Computed values

ordered In$_{0.125}$Al$_{0.875}$P$_{0.125}$As$_{0.875}$ [Cm, monoclinic], neutral phosphorus antisite on the arsenic site (site 4 of 5), 32-atom simulation cell; DD-RSH-CAM; calculated widest gap near the Fermi level: 2.113 eV; calculated gap between filled and empty levels: 2.113 eV
HgCd$_3$Mg$_2$Te$_6$ [P3m1, trigonal], indium substitutional on mercury, 1 in every 4 substituted; DSH (remark: doubtful); calculated widest gap near the Fermi level: 1.142 eV; net spin moment of the cell: 0.000 μB; largest spin moment on one atom: 0.000 μB
AlCuCl$_4$ [I$\bar{4}$, tetragonal], zinc substitutional on copper, with 20% zinc; DD-r²SCANH (remark: doubtful); calculated widest gap near the Fermi level: 3.378 eV [observed: undoped AlCuCl4 (P-42c): optical gap = 4.39 eV (powder, diffuse reflectance)]
BaAs$_2$O$_6$ [C2/c, monoclinic], iodine substitutional on arsenic (6-fold site), 1 in every 8 substituted; PBEsol; calculated widest gap near the Fermi level: 2.613 eV; calculated gap between filled and empty levels: 2.613 eV
monoclinic ZrO$_2$ [P2$_1$/c, monoclinic], silver substitutional on zirconium, 1 in every 8 substituted; DD-RSH-CAM; calculated widest gap near the Fermi level: 3.137 eV; calculated gap between filled and empty levels: 2.767 eV; net spin moment of the cell: 1 μB; largest spin moment on one atom: 0.415 μB [observed: undoped ZrO2 (P21/c): band gap = 5.5 eV]
SnIn$_2$MgO$_6$ [R3, rhombohedral], neutral magnesium vacancy, 40-atom simulation cell; evGW0@r²SCAN; calculated widest gap near the Fermi level: 1.699 eV
Ag1 Br3 Mn1 [C2/m], Hg replacing Ag (HgAg), doped with 25% mercury; HSE06; calculated widest gap near the Fermi level: 1.255 eV; calculated gap between filled and empty levels: 0.783 eV; net spin moment of the cell: 19 μB; largest spin moment on one atom: 4.557 μB
orthorhombic perovskite SnSrO$_3$ [Pnma, orthorhombic], sulfur substitutional on oxygen (5-fold site), with 8.33% sulfur; LDA; calculated widest gap near the Fermi level: 1.457 eV; calculated gap between filled and empty levels: 1.457 eV [observed: undoped SnSrO3 (Pnma): band gap = 4.1 eV]